DFT results

According to DFT-r2SCAN, HfZr5GaBi2 (Amm2) has a formation energy of -0.5 eV per atom.
According to AM05, In7GaS8 (Pm) (remark: doubtful: it includes the strain energy of another functional's geometry) has a formation energy of -0.5 eV per atom.
According to DFT-HSE06, Co2FeSi (Pm-3m) (remark: doubtful: it includes the strain energy of another functional's geometry) has a formation energy of -0.5 eV per atom. Experiment gives Co2FeSi (Fm-3m) a formation enthalpy of -154 kJ/mol (powder, 298 K, high-temperature direct synthesis calorimetry).
According to DFT-HSE06, RuNi2Cu (R3m) (remark: doubtful: it includes the strain energy of another functional's geometry) has a formation energy of 0.1 eV per atom.
At the DFT-PBEsol level, PdCu3Ga3 (P6_3/m) shows a formation energy of -0.3 eV per atom.
At the PET-OMat-S (machine-learned potential) level, Cs2NaFeH6 (P-3m1) shows a formation energy of -0.2 eV per atom.
At the WC level, ordered Bi2Si0.5Ge0.5O5 (Cm) (remark: doubtful: it includes the strain energy of another functional's geometry) shows a formation energy of -1.7 eV per atom.
At the MACE-MPA-0 (machine-learned potential) level, Hf7CrZn4N4 (Cm) shows a formation energy of -0.9 eV per atom.
At the DFT-PBEsol level, ordered Pt4Zn0.5Cd2.5Al (Amm2) shows a formation energy of -0.5 eV per atom.
At the DFT-r2SCAN level, Cu2Ni3Ge2 (R-3m) shows a formation energy of -0.1 eV per atom.
According to PET-OMAD-S (machine-learned potential), YGa3 (R-3m) has a formation energy of -0.6 eV per atom.
According to SG4, Ca6Zn5Ga (Cmmm) (remark: doubtful: it includes the strain energy of another functional's geometry) has a formation energy of -0.2 eV per atom.
According to PBEsol+D3(BJ), a two-dimensional structure of ordered Sn0.5Ge0.5SSe (Cm) (1 layer) (remark: doubtful: it includes the strain energy of another functional's geometry) has a formation energy of -0.2 eV per atom.
According to DFT-r2SCAN, Sc5FeZn4 (P4/mmm) has a formation energy of -0.3 eV per atom.
At the DFT-PBEsol level, ZrCr6P4 (P-6m2) shows a formation energy of -0.7 eV per atom.
According to DFT (LDA), Rb2In2As2O (C2/m) (remark: doubtful: it includes the strain energy of another functional's geometry) has a formation energy of -0.8 eV per atom.